{"compound": "Sr2ZrO4", "space_group": "Pbam", "method": "r2SCAN meta-GGA", "volume [Å³/atom]": 15.0}
{"compound": "orthorhombic Y₂MgS₄", "space_group": "Pnma", "method": "r2SCAN meta-GGA", "volume [Å³/atom]": 24.7}
{"compound": "rhombohedral potassium metaborate (KBO₂)", "space_group": "R3̄c", "method": "r2SCAN+rVV10", "volume [Å³/atom]": 13.7, "experimental value": "volume = 14.37 Å³/atom (diffraction)"}
{"compound": "zinc-blende indium monoantimonide", "space_group": "F4̄3m", "method": "DFT (PBEsol)", "volume [Å³/atom]": 34.6, "experimental value": "volume = 33.98 Å³/atom (diffraction)"}
{"compound": "tetragonal Sr₂CuInO₃S", "space_group": "P4/nmm", "method": "DFT (PBEsol)", "volume [Å³/atom]": 15.9}
{"compound": "trigonal LiIr₂O₆", "space_group": "P321", "method": "r2SCAN meta-GGA", "volume [Å³/atom]": 9.7}
{"compound": "PbRu15C64O64", "space_group": "C2/m", "method": "r2SCAN+rVV10", "volume [Å³/atom]": 15.5}
{"compound": "cubic AlZr₄Se₈", "space_group": "F4̄3m", "method": "r2SCAN meta-GGA", "volume [Å³/atom]": 24.5}
{"compound": "monoclinic tristrontium tungstate (Sr₃WO₆)", "space_group": "P2₁/c", "method": "r2SCAN+rVV10", "volume [Å³/atom]": 14.6}
{"compound": "As2O2Te", "space_group": "I4/mmm", "method": "r2SCAN+rVV10", "volume [Å³/atom]": 15.6}
{"compound": "monoclinic Ho₄Te₃S₄", "space_group": "C2/m", "method": "r2SCAN+rVV10", "volume [Å³/atom]": 26.9}
{"compound": "triclinic AgZn₇Hf₈F₄₈", "space_group": "P1̄", "method": "r2SCAN meta-GGA", "volume [Å³/atom]": 14.6}
{"compound": "tetragonal Ta₂Ge", "space_group": "I4/mcm", "method": "r2SCAN meta-GGA", "volume [Å³/atom]": 16.7}
{"compound": "monoclinic Ag₂HfTe₃", "space_group": "C2/m", "method": "r2SCAN+rVV10", "volume [Å³/atom]": 27.6}
{"compound": "monoclinic FeNi₅", "space_group": "C2/m", "method": "r2SCAN meta-GGA", "volume [Å³/atom]": 10.7}
{"compound": "monoclinic Ta₈N₁₁F", "space_group": "Pm", "system": "spin polarisation off", "method": "r2SCAN meta-GGA", "volume [Å³/atom]": 10.1}